Simulation summary

GGA-PBEsol predicts that ZrCr2N3 (space group I4/mmm) (remark: not the ground state) has a bulk modulus of 242 GPa. PET-MAD-S 1.6 (machine-learned potential) gives LiInPtSn (space group F$\bar{4}$3m) a bulk modulus of 90 GPa. MACE-MPA-0 (machine-learned potential) predicts that Mg$_{2}$CdZnO$_{4}$ (space group Pm) has a bulk modulus of 103 GPa. PET-OMAD-S (machine-learned potential) gives Al2Pb (space group I4/mmm) (remark: doubtful: it relaxed to a cell whose proportions differ from the given one's by over 8%) a bulk modulus of 55 GPa. LDA gives chalcopyrite zinc tin arsenide (space group I$\bar{4}$2d) a bulk modulus of 64 GPa. GGA-PBE gives Na$_{3}$SI (space group R3) (on the lattice of Ag3SI) a bulk modulus of 46 GPa. PET-OMAD-S+D3(BJ) (machine-learned potential) predicts that In$_{2}$AlAs$_{3}$ (space group P3m1) has a bulk modulus of 63 GPa. EAM (force field) predicts that Fe$_{3}$Co$_{2}$Ni (space group P4/mmm) has a bulk modulus of 166 GPa. GGA-PBEsol predicts that ordered AlP$_{0.5}$Sb$_{0.5}$ (space group P$\bar{4}$m2) has a bulk modulus of 67 GPa. GFN1-xTB (tight binding) gives SnSi$_{5}$ (space group I$\bar{4}$m2) a bulk modulus of 81 GPa. PET-MAD-S 1.6 (machine-learned potential) gives zinc-blende magnesium selenide (space group F$\bar{4}$3m) a bulk modulus of 47 GPa. Experiment gives MgSe (Fm-3m) a bulk modulus of 62.8 GPa (powder, energy-dispersive X-ray diffraction under pressure). SevenNet-0 (machine-learned potential) predicts that HgGaSn$_{2}$O$_{6}$ (space group R3) has a bulk modulus of 117 GPa. rigid-ion Morse (force field) predicts that Mg$_{3}$Zn$_{4}$O$_{7}$ (space group R3m) has a bulk modulus of 138 GPa. MACE-MPA-0 (machine-learned potential) gives S (space group P3121) (remark: doubtful: it relaxed to a cell whose proportions differ from the given one's by over 8%) a bulk modulus of 8 GPa. Experiment gives S (orthorhombic, Fddd) a bulk modulus of 7.61 GPa. MACE-MPA-0 (machine-learned potential) gives TiSbSe$_{2}$Te$_{2}$ (space group Pm) a bulk modulus of 14 GPa. r²SCAN predicts that RbCdBr3 (space group Pm-3m) has a bulk modulus of 29 GPa. PET-OMat-S (machine-learned potential) gives W$_{6}$PtCo (space group Pm$\bar{3}$) a bulk modulus of 283 GPa. GGA-PBEsol predicts that gallium vanadate (space group Cmmm) has a bulk modulus of 201 GPa. GGA-PBE gives In$_{2}$AlPAs$_{2}$ (space group I$\bar{4}$m2) a bulk modulus of 58 GPa. CHGNet 0.3.0 (machine-learned potential) predicts that CsHfF$_{3}$ (space group Pm$\bar{3}$m) has a bulk modulus of 59 GPa. GGA-PBE gives NaLiV$_{2}$O$_{4}$ (space group P$\bar{3}$m1) (on the lattice of NaLiNb2O4) a bulk modulus of 80 GPa. GGA-PBE gives InP (space group P-6m2) a bulk modulus of 63 GPa. Experimentally, InP (cubic, F-43m) has a bulk modulus of 71 GPa. PET-OMat-S (machine-learned potential) gives Y$_{2}$Ag$_{5}$Al (space group R$\bar{3}$m) a bulk modulus of 76 GPa. PET-OMat-S (machine-learned potential) gives Mn$_{3}$Fe$_{3}$GaBi (space group P$\bar{6}$m2) a bulk modulus of 64 GPa.